We ran DFT (LDA) on Ir₃Ge (space group #140) (remark: doubtful: it includes the strain energy of another functional's geometry) and found that its energy of formation is -0.1 eV/atom. We ran hybrid DFT (HSE06) on AgSn₄ (space group #68) and found that its energy of formation is 0.1 eV/atom. We ran hybrid DFT (HSE06) on RbOsF₆ (space group #148) and found that its energy of formation is -2.3 eV/atom. We ran DFT (r2SCAN) on VTaNb (space group #107) and found that its energy of formation is 0.0 eV/atom. We ran DFT (r2SCAN) on Mg₄ScAg₃ (space group #229) and found that its energy of formation is -0.1 eV/atom. In the lab, PdCu (Pm-3m) shows a formation enthalpy of -25.3 kJ/mol. When PdCu (space group #166) is calculated with PET-OMAD-S (machine-learned potential), the energy of formation is -0.1 eV/atom. When Ca6MgCd3Al2 (space group I4mm) is calculated with SevenNet-0 (machine-learned potential), the energy of formation is -0.2 eV/atom. When CuAgSn₂N₂O₂ (space group #6) is calculated with DFT (r2SCAN), the energy of formation is -0.4 eV/atom.